Computed values

GGA-PBE predicts that the (110) surface plane of body-centered cubic Nb (9.3 Å thick layer) has a specific surface energy of 2.08 J m⁻². Experimentally, Nb (Im-3m) has a mean surface energy of 2.21 J/m² (at melting point, in vacuum, zero creep).
r²SCAN+D3(BJ) predicts that P substituting for Se in BiSb3SeTe5 (R3m) (1 in 4) has a substitution energy E_sub of 1.23 eV.
PBE0@PBE gives a neutral Cd-on-Zn antisite in CdZn3S4 (P-43m) (32-atom cell) a calculated largest gap near EF of 3.415 eV and a calculated ε(lowest unoccupied) − ε(highest occupied) of 3.415 eV. When Cd0.25Zn0.75S (alloy, P63mc) is measured, the band gap is 3.2 eV (film, optical absorption).
MACE-MPA-0 (machine-learned potential) predicts that MnCoSn2 (Fm-3m) (remark: not the ground state) has an average volume per atom of 17.6 Å³ per atom.